DFT results

HSE06 predicts that Sc$_{3}$LiNa$_{2}$S$_{6}$ [P2/m] has a computed energy band gap of 0.97 eV.

HSE06@PBE gives CdMg$_{3}$Ge$_{2}$Si$_{2}$N$_{8}$ [P1] (at the lattice parameters of Mg$_{3}$ZnGe$_{2}$Si$_{2}$N$_{8}$) a computed energy band gap of 4.02 eV.

GLLB-SC gives Ti$_{2}$SrBaO$_{6}$ [P4/mmm] a computed energy band gap of 3.73 eV. Measurements on Ba0.5Sr0.5TiO3 (alloy, Pm-3m) find an optical gap of 3.05 eV (film, spin-coated at 5500 rpm on Si, annealed at 850 C, Tauc plot from reflectance).

rev-vdW-DF2 predicts that SnTiS$_{4}$ [P$\bar{6}$m2] has a computed energy band gap of 0.00 eV.

optB88-vdW predicts that LaInO3 [Imma] has a computed energy band gap of 2.75 eV.

GW (G₀W₀@PBE) predicts that wurtzite AlP [P63mc] (at 2 GPa) has a computed energy band gap of 2.74 eV. When AlP (phase not stated) at ambient pressure is measured, the band gap is 2.5 eV (rounded value).

PBEsol gives ZrCl$_{4}$ [P2/c] (under biaxial strain of +2.4% in the (010) plane) a computed energy band gap of 3.39 eV.

LDA gives GaZn$_{3}$Ni$_{3}$Sb [Amm2] (pressurized to 12 GPa) a computed energy band gap of 0.00 eV.

HSE06@PBE gives GeBi$_{3}$SbTe$_{7}$ [P3m1] (remark: doubtful: the step to a band edge, which was taken from another method's bands, may not hold here) a computed energy band gap of 0.53 eV.

PBE gives AlGa$_{3}$P$_{3}$As [Cm] (under biaxial strain of +1.5% in the (001) plane) a computed energy band gap of 1.14 eV.

r2SCAN gives GaIn$_{2}$Sb$_{3}$ [I$\bar{4}$m2] a computed energy band gap of 0.00 eV.

PBE0@PBE predicts that GaAl$_{5}$P$_{6}$ [P31m] has a computed energy band gap of 3.11 eV.

GW (G₀W₀@PBE) gives BN [P-6m2] (+3% biaxial strain in the (0001) plane) a computed energy band gap of 5.52 eV. When unstrained BN (P-6m2) is measured, the optical gap is 6.04 eV (deep-UV cryogenic micro-photoluminescence of the exciton).

PBE gives HfGeO$_{4}$ [Cmmm] a computed energy band gap of 1.44 eV.

GW (G₀W₀@LDA) predicts that SnLi$_{2}$N$_{2}$ [P$\bar{3}$m1] (under uniaxial strain of +0.5% in the [0001] direction) (remark: doubtful: the step to a band edge, which was taken from another method's bands, may not hold here) has a computed energy band gap of 3.09 eV.

PBE predicts that FeMnAs$_{2}$O$_{6}$ [Cm] has a computed energy band gap of 0.00 eV.

optB88-vdW predicts that a nanosheet of InOCl has a computed energy band gap of 2.41 eV.

r2SCAN gives WTa$_{4}$S$_{8}$ [P$\bar{3}$m1] a computed energy band gap of 0.00 eV.

PBE predicts that Rh$_{3}$YC [Pm$\bar{3}$m] (uniaxially strained by +3% along [111], zero transverse strain) has a computed energy band gap of 0.00 eV.

PBE predicts that GaLi$_{3}$ [Fm$\bar{3}$m] (at the lattice parameters of Li$_{3}$Ag) has a computed energy band gap of 0.00 eV.

GW (G₀W₀@PBEsol) gives wurtzite GaN [P63mc] (on the lattice of AlN) a computed energy band gap of 3.79 eV. When unstrained GaN (wurtzite, P63mc) is measured, the band gap is 3.4 eV (optical).

rev-vdW-DF2 gives Mo$_{3}$WSeTe$_{7}$ [P3m1] (under biaxial strain of +1.5% in the (0001) plane, other dimensions fixed) a computed energy band gap of 0.23 eV.

PBE0@PBE gives B3 AlAs (under biaxial strain of +1.6% in the (110) plane) a computed energy band gap of 2.62 eV. In the lab, unstrained AlAs (cubic, F-43m) shows a band gap of 2.16 eV (indirect).

GW (G₀W₀@PBE) gives ZrHfS$_{4}$ [P$\bar{3}$m1] (under biaxial strain of +1.6% in the (0001) plane) a computed energy band gap of 1.65 eV.

WC gives Mo$_{2}$W$_{2}$TiHf [Imm2] (under biaxial strain of +1% in the (001) plane) a computed energy band gap of 0.00 eV.

HSE06 predicts that ZnMg$_{3}$O$_{4}$ [Cmmm] has a computed energy band gap of 4.95 eV.

HSE06@PBE predicts that SnZn$_{2}$SiO$_{6}$ [R3] (under biaxial strain of +1% in the (0001) plane) has a computed energy band gap of 3.71 eV.

PBEsol predicts that Cu$_{3}$NiPt [R3m] (under biaxial strain of +1% in the (0001) plane) has a computed energy band gap of 0.00 eV.

HSE06@PBE gives Si2N2O [Cmc21] (+1% uniaxial strain along [001], other dimensions held) a computed energy band gap of 6.31 eV.

WC gives Li8HfO6 [R-3] a computed energy band gap of 5.38 eV.

rSCAN predicts that a nanosheet of ZrSSe (biaxially strained in plane by +3%) has a computed energy band gap of 1.44 eV.

HSE06@PBE gives Sn$_{2}$ZnMgO$_{6}$ [R3] a computed energy band gap of 3.79 eV.